Computed values

GaAl3AsSb3 [Amm2, #38] by N12 -> compression modulus 57 GPa
Cu2InAlSe3S [P1] by HSE06 -> highest phonon frequency at q = 0 for the cell used in the calculation 407.3 1/cm, mixing enthalpy with respect to I-4 Cu2InAlS4 and I-4 Cu2InAlSe4 3.555 meV atom⁻¹
ZnRh2In [Fm-3m, #225], keeping the LiRh2In lattice by HISS (remark: without LO-TO splitting) -> highest-frequency Γ mode without LO–TO splitting 218 1/cm
Ba3InO [Pm-3m, #221] by r²SCAN -> VRH Poisson's ratio 0.303, polycrystalline longitudinal sound velocity 3.227 km/s, isotropic aggregate V_S 1.714 km/s, elastic-constant Debye temperature T_D 177.2 K
Sr3AlIn2 [P4/mmm, #123] by SG4 -> V/N 31.4 A^3/atom
δ-HfN, +3.6% shear deformation between [110] and [001] by GGA-PBEsol -> density of states within about 0.2 eV of the Fermi energy 0.296 states/eV per atom, average Fermi velocity 10.92 10⁵ m/s, polarization-averaged intraband plasma energy 9.205 eV, direction-averaged ρλ 6.659 10⁻¹⁶ Ω m², energy relative to the unstrained structure 5.096 meV atom⁻¹, shear stress σ_s 4.052 GPa [measured: HfN (Fm-3m): plasma energy = 8.01 eV (film, 295 K, Drude-Lorentz fit to published optical spectra)]
HfTi4S4Se6 [P3m1], -3.6% uniaxial strain along [1-100], other dimensions held by HISS+SOC -> calculated bandgap 0.00 eV
27R-SiC [R3m, #160], [1-100] axis strained uniaxially by +3% by MACE-MPA-0 (machine-learned potential) (remark: without LO-TO splitting) -> highest-frequency Γ mode without LO–TO splitting 863 1/cm [measured: unstrained SiC (3C (zinc blende), F-43m): highest zone-centre phonon = 797.5 cm⁻¹ (292 K, FTIR reflectance)]
Pt5Zn [P4/mmm, #123] by HSE06 -> density of states within about 0.2 eV of the Fermi energy 0.857 states/eV per atom
NiPtAg2O4 [P2/m, #10], [010] axis strained uniaxially by -3% by BEEF-vdW (remark: without LO-TO splitting) -> highest-frequency Γ mode without LO–TO splitting 596 1/cm
Sr2ZnSbAs [Cmc2_1, #36] by AM05 -> calculated smallest direct gap 0.695 eV
CaCo2SiP [Fmm2, #42] by r²SCAN -> V/N 14.2 A^3/atom